DFT results

Formula; Space group; System; Method; Remark; Result; experiment
W5Ta; Cmmm; -; WC; -; mean density of states in a window of roughly ±0.2 eV centred on EF 0.382 states/eV per atom; -
CdSr2Si; Amm2; -; r2SCAN; -; "mean density of states in a window of roughly ±0.2 eV centred on EF 0.611 states/eV per atom; mean Fermi speed 2.490 10⁵ m/s; ħω_p (directional average) 1.942 eV; direction-averaged ρλ 38.27 10⁻¹⁶ Ω m²"; -
SrN2; I4/mmm; -; MS-B86bl; -; cell volume per atom 15.8 A^3/atom; -
Al3Rh2Mn; P4/mmm; (110) plane strained biaxially by +2%; MS1; -; "mean density of states in a window of roughly ±0.2 eV centred on EF 0.316 states/eV per atom; near-EF spin polarization 2.12 %; highest spin moment of any atom 1.988 μ_B; energy relative to the unstrained structure 6.088 meV per atom; mean in-plane stress σ∥ (positive = tensile) 5.050 GPa"; -
RhCaSi; P4/nmm; -; HSE06; without LO-TO splitting; highest-frequency Γ mode without LO–TO splitting 356 cm-1; -
CdZn4Se5; I-4m2; -; TASK; -; computed band gap 2.52 eV; Cd0.2Zn0.8Se (alloy, zincblende, F-43m): band gap 2.37 eV (film, 300 K, spectroscopic ellipsometry)
CaPt3ZnAl; P2/m; -; r2SCAN; -; mean density of states in a window of roughly ±0.2 eV centred on EF 0.336 states/eV per atom; -
AgHg2BSe4; I-4; -; MACE-MPA-0 (machine-learned potential); -; "Hill-averaged shear modulus GH 12.86 GPa; aggregate Young's modulus Y (VRH) 35.60 GPa; C11 64.26 GPa; C12 44.59 GPa; C13 45.45 GPa; C33 61.14 GPa"; -
YAgO2; P63/mmc; at 4 GPa; r2SCAN; -; static relative permittivity 9.5; -
fluorite CaF2; -; -; PBEsol; -; "lowest optical-branch frequency at the BZ center (negative for an imaginary mode) 248.9 cm-1; lattice thermal conductivity (κxx + κyy + κzz)/3 at room temperature 8.782 W/(m K); mean phonon thermal conductivity κph at room temperature, excluding phonon-isotope scattering 8.821 W/(m K)"; thermal conductivity 9.7 W/(m K) (Kodak Irtran 3)
HfCuN2; P3m1; -; SevenNet-0 (machine-learned potential); without LO-TO splitting; highest-frequency Γ mode without LO–TO splitting 694 cm-1; -
smithsonite (ZnCO3); -; (11-20) plane strained biaxially by -1%; PBEsol; -; cell volume per atom 9.2 A^3/atom; unstrained ZnCO3 (R-3c): volume 9.39 Å³/atom (diffraction)